Simulation summary

compound  symmetry  system  method  result  observed
Be₃SiAs₂Te₂  P4̄m2, no. 115  temperature: 300  r²SCAN+rVV10  maximum directional lattice thermal conductivity at 300 K from the Boltzmann transport equation with r2SCAN 79.04 W/m-K; isotopically pure average lattice thermal conductivity at 300 K (r2SCAN, BTE) 89.96 W/m-K; four-phonon contribution to the total scattering rate of heat-carrying phonons at 300 K (BTE, r2SCAN) 11.6 %; κ-weighted median phonon MFP (r2SCAN, BTE, 300 K) 199.1 nm; BTE-calculated LTC along the a axis at 300 K using r2SCAN 79.04 W/m-K; κ_ph(300 K) parallel to b from the Peierls–Boltzmann equation at the r²SCAN level 79.04 W/m-K  -
NaAgZn₄Sc₂O₈  P3̄m1, no. 164  -  r2SCAN meta-GGA  maximum directional lattice thermal conductivity at 300 K from the Boltzmann transport equation with r2SCAN 16.20 W/m-K  -
BeZrO₃  R3̄c, no. 167  temperature: 300  r2SCAN meta-GGA  maximum directional lattice thermal conductivity at 300 K from the Boltzmann transport equation with r2SCAN 13.89 W/m-K; isotopically pure average lattice thermal conductivity at 300 K (r2SCAN, BTE) 13.95 W/m-K; four-phonon contribution to the total scattering rate of heat-carrying phonons at 300 K (BTE, r2SCAN) 3.9 %; κ-weighted median phonon MFP (r2SCAN, BTE, 300 K) 44.4 nm; BTE-calculated LTC along the a axis at 300 K using r2SCAN 13.89 W/m-K; κ_ph(300 K) parallel to b from the Peierls–Boltzmann equation at the r²SCAN level 13.89 W/m-K  -
β-KSiH3  Pnma  temperature: 300  r2SCAN meta-GGA  maximum directional lattice thermal conductivity at 300 K from the Boltzmann transport equation with r2SCAN 1.75 W/m-K; isotopically pure average lattice thermal conductivity at 300 K (r2SCAN, BTE) 1.64 W/m-K; four-phonon contribution to the total scattering rate of heat-carrying phonons at 300 K (BTE, r2SCAN) 19.2 %; κ-weighted median phonon MFP (r2SCAN, BTE, 300 K) 7.6 nm; BTE-calculated LTC along the a axis at 300 K using r2SCAN 1.66 W/m-K; κ_ph(300 K) parallel to b from the Peierls–Boltzmann equation at the r²SCAN level 1.75 W/m-K  -
Ga₂AlN₃  Cmc2₁, no. 36  -  r2SCAN meta-GGA  maximum directional lattice thermal conductivity at 300 K from the Boltzmann transport equation with r2SCAN 123.90 W/m-K; r2SCAN gain in phonon thermal conductivity at 300 K with all elements monoisotopic 6.0 %  -
ordered MgSe₀.₅S₀.₅  P4̄m2, no. 115  temperature: 300  r²SCAN+rVV10  maximum directional lattice thermal conductivity at 300 K from the Boltzmann transport equation with r2SCAN 21.42 W/m-K; isotopically pure average lattice thermal conductivity at 300 K (r2SCAN, BTE) 21.35 W/m-K; four-phonon contribution to the total scattering rate of heat-carrying phonons at 300 K (BTE, r2SCAN) 11.4 %; κ-weighted median phonon MFP (r2SCAN, BTE, 300 K) 99.8 nm; BTE-calculated LTC along the a axis at 300 K using r2SCAN 21.42 W/m-K; κ_ph(300 K) parallel to b from the Peierls–Boltzmann equation at the r²SCAN level 21.42 W/m-K  -
CuMg₃₀AlO₃₂  P4/mmm, no. 123  -  r2SCAN meta-GGA  maximum directional lattice thermal conductivity at 300 K from the Boltzmann transport equation with r2SCAN 20.41 W/m-K; r2SCAN gain in phonon thermal conductivity at 300 K with all elements monoisotopic 3.4 %  -
LaYO2Te  I4mm  temperature: 300, grain: 20  r2SCAN meta-GGA  maximum directional lattice thermal conductivity at 300 K from the Boltzmann transport equation with r2SCAN 6.60 W/m-K; isotopically pure average lattice thermal conductivity at 300 K (r2SCAN, BTE) 5.26 W/m-K; four-phonon contribution to the total scattering rate of heat-carrying phonons at 300 K (BTE, r2SCAN) 10.2 %; κ-weighted median phonon MFP (r2SCAN, BTE, 300 K) 9.5 nm; BTE-calculated LTC along the a axis at 300 K using r2SCAN 6.60 W/m-K; κ_ph(300 K) parallel to b from the Peierls–Boltzmann equation at the r²SCAN level 6.60 W/m-K  -
orthorhombic tin monosulfide  Pnma, no. 62  temperature: 300  r²SCAN+rVV10  maximum directional lattice thermal conductivity at 300 K from the Boltzmann transport equation with r2SCAN 4.18 W/m-K; isotopically pure average lattice thermal conductivity at 300 K (r2SCAN, BTE) 2.51 W/m-K; four-phonon contribution to the total scattering rate of heat-carrying phonons at 300 K (BTE, r2SCAN) 10.5 %; κ-weighted median phonon MFP (r2SCAN, BTE, 300 K) 12.7 nm; BTE-calculated LTC along the a axis at 300 K using r2SCAN 1.43 W/m-K; κ_ph(300 K) parallel to b from the Peierls–Boltzmann equation at the r²SCAN level 4.18 W/m-K  thermal conductivity = 2.42 W/(m K) (single crystal, 300 K, light flash and DSC)
Co3AlO6  I41/amd  -  r2SCAN meta-GGA  maximum directional lattice thermal conductivity at 300 K from the Boltzmann transport equation with r2SCAN 67.53 W/m-K  -
Sn3GeTe4  R3m  temperature: 300  r2SCAN meta-GGA  maximum directional lattice thermal conductivity at 300 K from the Boltzmann transport equation with r2SCAN 1.16 W/m-K; isotopically pure average lattice thermal conductivity at 300 K (r2SCAN, BTE) 1.03 W/m-K; four-phonon contribution to the total scattering rate of heat-carrying phonons at 300 K (BTE, r2SCAN) 17.6 %; κ-weighted median phonon MFP (r2SCAN, BTE, 300 K) 4.7 nm; BTE-calculated LTC along the a axis at 300 K using r2SCAN 1.16 W/m-K; κ_ph(300 K) parallel to b from the Peierls–Boltzmann equation at the r²SCAN level 1.16 W/m-K  -
sphalerite (zinc sulfide)  -  temperature: 300, grain: 20  r2SCAN meta-GGA  maximum directional lattice thermal conductivity at 300 K from the Boltzmann transport equation with r2SCAN 36.13 W/m-K; isotopically pure average lattice thermal conductivity at 300 K (r2SCAN, BTE) 40.72 W/m-K; four-phonon contribution to the total scattering rate of heat-carrying phonons at 300 K (BTE, r2SCAN) 18.0 %; κ-weighted median phonon MFP (r2SCAN, BTE, 300 K) 291.4 nm; BTE-calculated LTC along the a axis at 300 K using r2SCAN 36.13 W/m-K; κ_ph(300 K) parallel to b from the Peierls–Boltzmann equation at the r²SCAN level 36.13 W/m-K  thermal conductivity = 27 W/(m K) (m-ZnS grade)